Computed values

Task: estimate the HSE06 hybrid DFT result for InO8TlW2 [P-3m1].
Answer: theoretical E_gap 5.71 eV

Q: What does HSE06 hybrid DFT give for AgO4ScZn2 [P-3m1]?
A: The theoretical E_gap is 2.79 eV.

Task: estimate the HSE06 hybrid DFT result for AgBrSeZn [Pca21].
Answer: theoretical E_gap 2.43 eV

Task: estimate the GGA-PBEsol result for ScSi4Te4Zr3 [P4mm].
Answer: theoretical E_gap 0.00 eV

Task: estimate the r2SCANh result for Bi8Ga14IrO36Tl [P2].
Answer: theoretical E_gap 2.25 eV

Task: estimate the HSE06 hybrid DFT result for Ba3Lu4O9 [R32].
Answer: theoretical E_gap 4.70 eV
When Ba3Lu4O9 (R3) is measured, the band gap is 5.64 eV (powder, diffuse reflectance).

Q: What does an optimally tuned hybrid with spin-orbit coupling give for ordered Ga0.5Al0.5Te [Cmc21]?
A: The theoretical E_gap is 2.30 eV.

Task: estimate the HSE06 hybrid DFT result for AlPtTa [Imma].
Answer: theoretical E_gap 0.00 eV

Q: What does HSE06 hybrid DFT give for As2Pt2RuSb2Te2 [Pbca]?
A: The theoretical E_gap is 0.32 eV.

Q: What does r2SCAN+rVV10 give for As2SSe2 [C2/m]?
A: The theoretical E_gap is 0.78 eV.
Experiment gives As2SSe2 (amorphous) an optical gap of 1.62 eV (298 K, photon energy where absorption coefficient is about 8 cm-1, optical transmission).

Q: What does G0W0 with spin-orbit coupling give for As2Cd2Sr [P-3m1]?
A: The theoretical E_gap is 0.91 eV.

Q: What does r2SCAN meta-GGA give for RaMn4FeGe2Sb [P4/mmm]?
A: The theoretical E_gap is 0.00 eV.

Q: What does HSE06 hybrid DFT give for InGaF4 [Cmcm]?
A: The theoretical E_gap is 3.66 eV.

Task: estimate the HSE06 hybrid DFT result for GeMoSi [I4mm].
Answer: theoretical E_gap 0.00 eV

Q: What does r2SCAN+rVV10 give for H2OZn [P3m1]?
A: The theoretical E_gap is 2.64 eV.

Q: What does HSE06 hybrid DFT give for CGa7N7Si [R3m]?
A: The theoretical E_gap is 2.22 eV.